First-principles data

At the TASK level, Cu3AsTe2Se2 (#5) (+2% uniaxial strain parallel to [001]) shows a DOS near E_F (about ±0.2 eV) of 0.255 states/eV per atom.
According to MACE-MPA-0 (machine-learned potential), Li2LaAlO4 (I-42m) has an elastic tensor component C44 of 52.51 GPa, a Poisson's ratio from the Hill-averaged bulk and shear moduli of 0.302, an aggregate compressional wave velocity V_P of 6.411 km s⁻¹, a polycrystalline transverse sound velocity of 3.415 km s⁻¹ and a θ_D from the mean sound velocity of 502.4 K.
According to DFT (r2SCAN), Pb2MgSSe2 (#44) has a conduction-band effective mass of 0.24 m_0.
At the PET-MAD-S 1.6 (machine-learned potential) level, Hf2InC MAX phase (P63/mmc) (at 16 GPa) shows a cell volume per atom of 15.8 A^3/atom.
According to hybrid DFT (HSE06), TiIrRhIn (#119) has a θ_D from the mean sound velocity of 384.0 K.
According to hybrid DFT (HSE06), V2Ir3 (#139) has a calculated band gap of 0.00 eV.
According to DFT (r2SCAN), Ti6HfAl (#187) has a formation enthalpy of -0.07 eV/atom.
According to DFT (PBEsol), NbIrCo2 (#123) (biaxially strained by +1.6% in the (110) plane) has a lowest optical-branch frequency at the BZ center (negative for an imaginary mode) of 139.6 cm⁻¹, an electron-phonon coupling constant λ of 0.239 and an electron mean free path at room temperature of 9.481 nm.
According to DFT (r2SCAN), Nb2W5 (#166) (biaxially strained by +1% in the (0001) plane) has an out-of-plane strain ε_⊥ for the (0001) orientation of -0.928 %.
At the HSEsol level, Ir2Si (#225) shows a bulk elastic modulus of 297 GPa.
According to GW (G0W0 from r2SCAN), ordered Cd0.25Zn0.75S0.5Se0.5 (#38) has a calculated band gap of 2.38 eV.
At the PBEsol+DMFT level, MnPd (#65) (remark: not the ground state) shows a largest persistent d-electron local moment in the paramagnet of 3.886 μ_B and a maximum instantaneous local moment of a d shell of 3.980 μ_B.
When SrY2O4 (Pnma) is measured, the volume is 14.58 Å³/atom (diffraction). At the DFT (r2SCAN) level, SrY2O4 (Pnma) shows a cell volume per atom of 14.6 A^3/atom.
At the DD-PBE0+SOC level, In3Ga2Al2Sb7 (#119) shows a calculated minimum direct energy gap of 0.185 eV.
According to DFT (r2SCAN), YZnNiGe2 (#119) has an a-axis length of 4.016 angstrom, a cell parameter along the c axis of 10.39 angstrom, a volumetric mass density of 7.100 g/cc and a mean distance to the closest neighbouring atom of 2.561 angstrom.
According to hybrid DFT (HSE06), HfPdIn2 (#123) (remark: doubtful: it includes the strain energy of another functional's geometry) has a formation enthalpy of -0.50 eV/atom.
At the PBE0 level, MgAu2F8 (C2/m) (-3% biaxial strain in the (001) plane) shows a calculated band gap of 4.57 eV.
At the SevenNet-0 (machine-learned potential) level, Sc3Ni6ZnIn2 (Immm) shows a formation enthalpy of -0.47 eV/atom.
According to SevenNet-l3i5 (machine-learned potential), Zr2Fe2Al (#71) (-3% uniaxial strain parallel to [100]) has a ΔE vs. the undeformed cell of 4.448 meV/atom and a uniaxial stress σ (positive in tension) of -2.781 GPa.
At the PET-MAD-S 1.6 (machine-learned potential) level, ordered SnS0.4Se0.4Te0.2 (#160) (remark: without LO-TO splitting) shows a highest-frequency Γ mode without LO–TO splitting of 228 cm⁻¹.
At the vdW-DF3-opt2 level, ordered ZnSiP1.5As0.5 (#5) shows a cell volume per atom of 19.6 A^3/atom.
According to TM, MgAu2Ga (P4/mmm) has a calculated band gap of 0.00 eV.
According to rVV10+SOC, TaV2S6 (R-3) has a DOS near E_F (about ±0.2 eV) of 0.602 states/eV per atom, a largest single-site spin moment (m_max) of 1.047 μ_B and a largest absolute orbital contribution to an atom's magnetic moment of 0.011 μ_B.
According to DFT (LDA), ThOHBr (R-3m) (on the lattice of ThOHCl) has a calculated minimum direct energy gap of 3.331 eV.
At the DFT (PBEsol) level, LaC2 (I4/mmm) (on the lattice of EuC2) shows a lowest optical-branch frequency at the BZ center (negative for an imaginary mode) of 314.6 cm⁻¹.
According to MS0, AlScZr2 (P4mm) has a calculated band gap of 0.00 eV.
Measurements on ZnO (P63mc) find a thermal conductivity of 0.54 W/(cm K), or 54 W/(m K) (wurtzite, approximate value), a thermal conductivity of 60 W/(m K) (wurtzite, in the basal plane) and a thermal conductivity of 54 W/(m K) (single crystal, along c, 300 K). According to PET-MAD-S 1.6 (machine-learned potential), ZnO has an average lattice thermal conductivity at room temperature of 52.87 W/m-K, an in-plane (⊥ c) lattice thermal conductivity at room temperature of 48.18 W/m-K, a c-axis lattice thermal conductivity at room temperature of 62.26 W/m-K and a mean κ_lat of the monoisotopic crystal at room temperature of 59.36 W/m-K.
According to DFT (r2SCAN), hexagonal LiO (#194) (biaxially strained by +1.6% in the (0001) plane) has an average lattice thermal conductivity at room temperature of 5.633 W/m-K, an in-plane (⊥ c) lattice thermal conductivity at room temperature of 6.202 W/m-K and a mean κ_lat of the monoisotopic crystal at room temperature of 5.689 W/m-K.
According to DFT (r2SCAN), Ti2TaAl3 (#65) has a DOS near E_F (about ±0.2 eV) of 0.599 states/eV per atom.
At the EAM (force field) level, Ta7Mo (Cmmm) (-2.4% biaxial strain in the (010) plane) shows a cell volume per atom of 17.3 A^3/atom.
According to DFT (r2SCAN), TaNb2Sb3 (#109) (remark: without LO-TO splitting) has a highest-frequency Γ mode without LO–TO splitting of 233 cm⁻¹.
According to PET-OMat-S (machine-learned potential), CGe5Si2 (#156) has a cell volume per atom of 20.0 A^3/atom.